Computed values

* EuPO4 (space group P21/c): RPBE bulk modulus B0 73 GPa [experiment: bulk modulus = 127 GPa (polycrystal)]
* kagome metal Bi₅Ti₃Cs: revPBE bulk modulus B0 19 GPa
* K2Ca(CO3)2 (space group R-3m): rev-vdW-DF2 bulk modulus B0 52 GPa [experiment: bulk modulus = 46.9 GPa (single crystal, 295 K, single-crystal and powder synchrotron XRD in a diamond anvil cell)]
* CaSnSiO5 (space group C2/c), on the r2SCAN structure: RPA (remark: Reuss's bound; only a stand-in for this quantity) bulk modulus B0 123 GPa
* hcp Y: BLYP bulk modulus B0 39 GPa [experiment: bulk modulus = 41.2 GPa (hexagonal)]
* ZrSiS (space group P4/nmm): r²SCAN+D4 bulk modulus B0 137 GPa [experiment: bulk modulus = 141 GPa (tetragonal PbFCl-type, high-pressure synchrotron XRD)]
* A15 Mo₃Si: r²SCAN0 bulk modulus B0 287 GPa
* CuSe₃Br (space group Pmna): MS2 bulk modulus B0 19 GPa
* BiMn2O5 (space group Pbam): PBEsol, Reuss's bound at 300 K, on the crystal relaxed again in that bulk modulus B0 140 GPa [experiment: bulk modulus = 138 GPa (synchrotron powder XRD in diamond anvil cell)]
* cubic TiSrO₃ (space group Pm3̄m): HSE06+D3 bulk modulus B0 205 GPa [experiment: bulk modulus = 177 GPa (cubic perovskite, 298 K)]
* PtAs2 (space group Pa-3): AM05 bulk modulus B0 155 GPa [experiment: bulk modulus = 220 GPa (high-pressure equation of state)]
* cadmoselite (CdSe): PBEsol, Reuss's bound at 300 K, on the crystal relaxed again in that bulk modulus B0 51 GPa [experiment: bulk modulus = 53 GPa (wurtzite)]
* delafossite CoPdO2 (space group R-3m): HSE06, Reuss's bound, as under hydrostatic pressure bulk modulus B0 225 GPa [experiment: bulk modulus = 224 GPa (delafossite, 3rd-order Birch-Murnaghan fit, high-pressure XRD)]
* wurtzite ZnS: LAK bulk modulus B0 79 GPa [experiment: bulk modulus = 76 GPa (single crystal)]
* aluminate sodalite WAl₆Ca₄O₁₆ (space group I4̄3m): vdW-DF2 bulk modulus B0 81 GPa [experiment: WAl6Ca4O16 (sodalite type): bulk modulus = 59 GPa]
* Ba2YCu3O7 (space group Pmmm): PBE+D3, Reuss's bound, as under hydrostatic pressure bulk modulus B0 117 GPa [experiment: bulk modulus = 72.5 GPa (200 K, bulk YBCO with microcracks)]
* rock-salt TiN: revPBE bulk modulus B0 267 GPa [experiment: bulk modulus = 270 GPa (polycrystal, 298 K)]
* α-As₂Te₃: HSEsol bulk modulus B0 28 GPa [experiment: bulk modulus = 24 GPa (powder, high-pressure X-ray diffraction)]
* BiAgCs₂Br₆ (space group Fm3̄m): RPBE bulk modulus B0 14 GPa [experiment: bulk modulus = 27.3 GPa]
* SnHf₂C MAX phase: PET-OMAD, Reuss's bound at 300 K, on a structure that the potential relaxed and DFT didn't bulk modulus B0 129 GPa [experiment: bulk modulus = 169 GPa (MAX phase)]
* ceria (CeO₂): rVV10 bulk modulus B0 173 GPa [experiment: bulk modulus = 230 GPa (fluorite)]
* gamma-Ge₃N₄: r²SCAN0 bulk modulus B0 280 GPa [experiment: bulk modulus = 296 GPa (γ)]
* ilmenite TiFeO₃ (space group R3̄): LDA, under hydrostatic pressure bulk modulus B0 223 GPa [experiment: bulk modulus = 170 GPa (ilmenite, refined with K' = 8)]
* rock-salt NbC (space group Fm3̄m): BLYP bulk modulus B0 274 GPa [experiment: bulk modulus = 300 GPa (room-temperature experiment of Brown et al. 1966)]